Simulation summary

| Formula | Symmetry | Case | expt. | Functional | Result |
|---|---|---|---|---|---|
| monoclinic CuFeO(PO4) | C2/c | - | - | r2SCAN+U | total magnetic moment per atom 0.00 μB/atom |
| tetragonal W3Ir7Cu10 | P4/mmm | no spin | - | PBE | mass density 15.59 g/cm³; energy of cohesion 5.65 eV atom⁻¹; DOS at EF 0.60 per eV per atom |
| ottemannite (tin sesquisulfide) | - | - | volume 23.34 Å³/atom (diffraction) | PBE | atomic volume 25.6 Å^3/atom |
| VRe5B3 | C222 | - | - | r2SCAN | enthalpy of formation -0.37 eV atom⁻¹ |
| rhombohedral GdMg4 | R-3m | - | - | PBE | maximum local magnetic moment 7.21 μ_B; μ_0M_s 0.00 T; magnitude of the spin polarization at the Fermi level 0.0 %; E(lowest non-FM order) − E(FM) -11 meV per magnetic atom |
| monoclinic CdNiF5 | C2/c | - | - | HSE06 | band gap narrowing due to parallel spin alignment (HSE06) 0.80 eV; Eg (HSE06, FM) 2.11 eV |
| W2MnFe | P4/mmm | - | - | r2SCAN | maximum local magnetic moment 2.42 μ_B; μ_0M_s 0.74 T; magnitude of the spin polarization at the Fermi level 52 %; E(lowest non-FM order) − E(FM) 8.6 meV per magnetic atom |
| orthorhombic nickel(III) phosphate | Cmcm | - | - | r2SCAN+rVV10 | maximum local magnetic moment 0.99 μ_B; μ_0M_s 0.20 T; magnitude of the spin polarization at the Fermi level 80 %; E(lowest non-FM order) − E(FM) 7 meV per magnetic atom |